DFT results

PBEsol gives Zn2GaAl3O8 (space group R-3m) a lattice constant a of 5.749 Å and a lattice constant c of 14.24 Å.
PBEsol predicts that V substituting for Ge (site 2 of 3) in Ge3Si3N8 (space group Cc) (1 in 6) has a lattice constant a of 8.037 Å, a lattice constant b of 13.81 Å, a lattice constant c of 5.804 Å, a mean distance from the doped site to its 4 nearest neighbours of 1.855 Å and a change in volume per atom of 0.548 %.
r²SCAN predicts that substitutional Ba on the Sr site (BaSr) in Ag2Ge2Sr (space group No. 139) (1-in-5 replacement) has a lattice constant a of 4.495 Å, a lattice constant c of 10.79 Å, a mean distance from the doped site to its 16 nearest neighbours of 3.479 Å and a change in volume per atom of 1.496 %.
PBE gives Ga substituting for Al (9-fold site) in NiAl3 (space group Pnma) (8.33% Ga) a lattice constant a of 6.593 Å, a lattice constant b of 7.417 Å, a lattice constant c of 4.832 Å, a mean distance from the doped site to its 9 nearest neighbours of 2.742 Å and a change in volume per atom of 0.302 %.
rev-vdW-DF2 predicts that WCrS2Se2 (space group P3m1) has a lattice constant a of 3.181 Å and a lattice constant c of 12.58 Å.
r²SCAN predicts that N2VZr (space group No. 166) has a lattice constant a of 3.120 Å, a lattice constant c of 14.77 Å, a density of 6.811 g/cm³, a mean distance to the nearest neighbour of 2.159 Å and a shortest distance between two atoms of 2.136 Å.
PBE predicts that Pt substituting for Li in Li2PNO6 (space group R32) (25% Pt) has a lattice constant a of 4.964 Å, a lattice constant c of 16.19 Å and a change in volume per atom of 4.505 %.
r²SCAN predicts that In5PAs4 (space group R3m) has a lattice constant a of 4.291 Å, a lattice constant c of 52.55 Å, a density of 5.378 g/cm³, a mean distance to the nearest neighbour of 2.617 Å and a shortest distance between two atoms of 2.563 Å.
Measurements on TiO2 (I41/amd) find a = 3.784, c = 9.515 Å (anatase). PBEsol predicts that anatase TiO2 (space group I41/amd) has a lattice constant a of 3.773 Å and a lattice constant c of 9.552 Å.
PBEsol predicts that AlCuRh2 (space group No. 25) has a lattice constant a of 2.724 Å, a lattice constant b of 3.646 Å, a lattice constant c of 5.271 Å, a density of 9.399 g/cm³, a mean distance to the nearest neighbour of 2.577 Å and a mean distance from Rh to its 12 nearest neighbours of 2.656 Å.
PBEsol predicts that ordered Mg0.8Zn0.2O (space group No. 71) has a lattice constant a of 2.990 Å, a lattice constant b of 4.223 Å, a lattice constant c of 14.93 Å, a density of 4.274 g/cm³, a mean distance to the nearest neighbour of 2.104 Å and a shortest distance between two atoms of 2.096 Å.
PBEsol gives BeSiP2 (space group R3m) a lattice constant a of 3.605 Å and a lattice constant c of 17.55 Å.
r²SCAN predicts that substitutional N on the O site (NO) (next to 2 Al and 1 Sc) in Al2GaO6Sc (space group No. 44) (1-in-24 replacement) has a lattice constant a of 5.182 Å, a lattice constant b of 7.477 Å, a lattice constant c of 4.858 Å, a mean distance from the doped site to its 3 nearest neighbours of 1.989 Å and a change in volume per atom of 0.913 %.
PBEsol predicts that Al6NbW (space group No. 123) has a lattice constant a of 3.815 Å and a lattice constant c of 8.390 Å.
PBE+D3(BJ) gives Mo2S3Se3W (space group No. 8) a lattice constant a of 12.60 Å, a lattice constant b of 3.222 Å and a lattice constant c of 9.705 Å.
PBE gives I substituting for Te (next to 3 Bi and 3 Sn) in a sheet of SnBiSbTe4 (1 in 16) a lattice constant a of 4.460 Å, a height between the outermost atoms of 11.23 Å, a mean distance from the doped site to its 6 nearest neighbours of 3.366 Å and a change in area per atom of 2.244 %.
PBEsol predicts that CoCrSi2 (space group No. 4) has a lattice constant a of 4.512 Å, a lattice constant b of 4.404 Å, a lattice constant c of 4.519 Å, a density of 6.180 g/cm³, a mean distance to the nearest neighbour of 2.286 Å and a β of the conventional cell of 90.29 °.
r²SCAN predicts that an ultrathin sheet of AsO4Sb has a lattice constant a of 4.855 Å, a lattice constant b of 6.980 Å, a mean distance to the nearest neighbour of 1.745 Å, a height between the outermost atoms of 3.293 Å and a mean distance from As to its 4 nearest neighbours of 1.700 Å.
PBE gives ordered Si0.5Ge0.5 (space group No. 12) a lattice constant a of 13.15 Å, a lattice constant b of 3.970 Å and a lattice constant c of 11.22 Å.
PBE gives AlGa2P3 (space group No. 156) a lattice constant a of 3.893 Å and a lattice constant c of 9.533 Å.
PBEsol predicts that Mg substituting for Al in layered hexagonal AlN (space group P63/mmc) (1 in 16) has a lattice constant a of 3.308 Å, a lattice constant c of 4.177 Å, a mean distance from the doped site to its 5 nearest neighbours of 2.064 Å and a change in volume per atom of 1.319 %.
In the lab, SiZr (Cmcm) shows a = 3.752, b = 9.9, c = 3.749 Å (powder, Debye-Scherrer X-ray diffraction, on the paper's own axes). PBE predicts that β-SiZr has a lattice constant a of 3.777 Å, a lattice constant b of 9.962 Å and a lattice constant c of 3.767 Å.
PBEsol gives substitutional Bi on the Se site (BiSe) (site 2 of 3) in Cr2O2Se2Zn (space group No. 8) (1-in-8 replacement) a lattice constant a of 12.18 Å, a lattice constant b of 6.516 Å, a lattice constant c of 6.581 Å, a mean distance from the doped site to its 4 nearest neighbours of 2.755 Å and a change in volume per atom of 1.800 %.
PBEsol predicts that CsO6SbW (space group No. 74) has a lattice constant a of 7.243 Å, a lattice constant b of 7.316 Å, a lattice constant c of 10.37 Å, a density of 6.461 g/cm³, a mean distance to the nearest neighbour of 2.050 Å and a mean distance from Sb to its 6 nearest neighbours of 1.982 Å.